DFT-LDA run on bismuth iodide (BiI3) [P-31m], isolated sheet, 2L finished: calculated minimum vertical band gap = 2.236 eV; vs experiment: bulk BiI3 (R-3): smallest direct gap 1.96 eV (single crystal, spectroscopic ellipsometry)
HSE06@PBE run on Te8Se(100) slab [C2], 11.1 Å thin film finished: calculated minimum vertical band gap = 0.991 eV
DFT (r2SCAN) run on ordered Sn0.5Ge0.5O2 [I-4m2] finished: length of lattice vector a = 3.864 Å, c-axis lattice parameter = 9.685 Å, density ρ = 5.866 g/cm^3, mean nearest-neighbour distance = 1.920 Å, shortest interatomic distance d_min = 1.864 Å
DFT (r2SCAN) run on akdalaite (HAl5O8), Al-site Ge (GeAl) (site 1 of 3), 1 in every 10 substituted finished: calculated width of the largest electronic gap close to E_F = 2.749 eV, calculated HOMO-LUMO gap = 0.000 eV
PBE+D3(BJ) run on LaLuTe6 [Amm2], isolated sheet, 2L finished: mean nearest-neighbour distance = 3.110 Å, thickness d from the bottommost to the topmost atom = 21.98 Å, average layer-to-layer distance = 12.78 Å
DFT (PBE) run on δ-titanium dihydride(111) slab [Fm-3m], 7.7 Å thin film finished: z_max − z_min of the slab's atomic positions = 6.862 Å, shortest interatomic distance d_min = 1.908 Å
DFT (PBE) run on θ-tantalum mononitride finished: volume = 10.8 Å³ per atom; vs experiment: volume 10.78 Å³/atom (diffraction)
DFT (PBEsol) run on AlSc3N [Pm-3m], Al-site Fe (FeAl), 1 in every 7 substituted finished: DOS within ~0.4 eV of E_F = 0.550 states/eV per atom, near-E_F spin polarization = -13.10 %, total spin magnetic moment of the cell = 1.405 μ_B, largest atomic spin magnetic moment = 2.417 μ_B
DFT (r2SCAN) run on cubic BaTiO3 [Pm-3m] finished: calculated band gap E_g = 2.13 eV; vs experiment: band gap 3.41 eV (thermal gap from high-temperature equilibrium conductivity (above 600 C), conductivity minimum vs PO2)
PBE+D3(BJ) run on ReMo3S5Te3 [Cm], isolated sheet, 2L finished: cleavage energy E_cl = 0.63 J m⁻²
DFT (r2SCAN) run on ordered Sn0.5Ge0.25Si0.25 [P3m1], neutral missing Sn atom (VSn) (site 3 of 4), 32 atoms per supercell finished: mean outward NN displacement Δr around the defect = -0.249 Å, maximum host-atom displacement Δr_max = 0.425 Å
WC run on PtLaGe(110) slab [I41md], 4.6 Å thin film finished: E_vac − E_F = 3.11 eV